Calculated properties

- 6R-CaSi$_{2}$: GGA-PBEsol formation energy from the elements -0.4 eV/atom; vs experiment: formation enthalpy -151 kJ/mol, or -0.5217 eV/atom
- WO3 (P4/nmm): r²SCAN (remark: doubtful: it includes the strain energy of another functional's geometry) formation energy from the elements -2.3 eV/atom; vs experiment: WO3 (P21/c): formation enthalpy -842.9 kJ/mol
- norsethite BaMgC$_{2}$O$_{6}$ (R$\bar{3}$m, #166), initialized in the R$\bar{3}$m phase: GGA-PBE formation energy from the elements -2.2 eV/atom; vs experiment: formation enthalpy -2351 kJ/mol (powder, 298.15 K, temperature dependence of the solubility product)
- RuCo3Si8 (Cmmm): GGA-PBEsol formation energy from the elements -0.5 eV/atom
- trigonal ZrSnSSe$_{3}$ (P3m1, #156): PBE+D3(BJ) formation energy from the elements -0.9 eV/atom
- hexagonal GeHfO$_{4}$ (P6$_{3}$mc, #186): GGA-PBE formation energy from the elements -2.5 eV/atom
- rhombohedral InGa$_{5}$P$_{6}$ (R3, #146): PBEsol+D3 (remark: doubtful: it includes the strain energy of another functional's geometry) formation energy from the elements -0.3 eV/atom
- tetragonal ordered W$_{0.5}$Mo$_{0.5}$O$_{3}$ (P4mm, #99): WC formation energy from the elements -2.1 eV/atom
- orthorhombic IrCo$_{5}$ (Amm2, #38): GGA-PBE formation energy from the elements 0.0 eV/atom
- Ag6AlBi (Pmm2): PET-MAD-S 1.6 (machine-learned potential) formation energy from the elements 0.1 eV/atom
- tetragonal SnMgO$_{2}$ (P4mm, #99): SCAN (remark: doubtful: it includes the strain energy of another functional's geometry) formation energy from the elements -1.9 eV/atom
- tetragonal AlBiO$_{4}$ (I$\bar{4}$, #82): r²SCAN (remark: doubtful: it includes the strain energy of another functional's geometry) formation energy from the elements -1.6 eV/atom
- NbOF2 (P4/mmm): SevenNet-l3i5 (machine-learned potential) formation energy from the elements -2.7 eV/atom
- orthorhombic CdB$_{4}$Sn (Pmmm, #47): r²SCAN formation energy from the elements 0.6 eV/atom
- WAl2NbCo8 (P3m1): r²SCAN (remark: doubtful: it includes the strain energy of another functional's geometry) formation energy from the elements -0.1 eV/atom
- rhombohedral Sr$_{3}$FeCoO$_{6}$ (R$\bar{3}$c, #167): PBE+U formation energy from the elements -2.5 eV/atom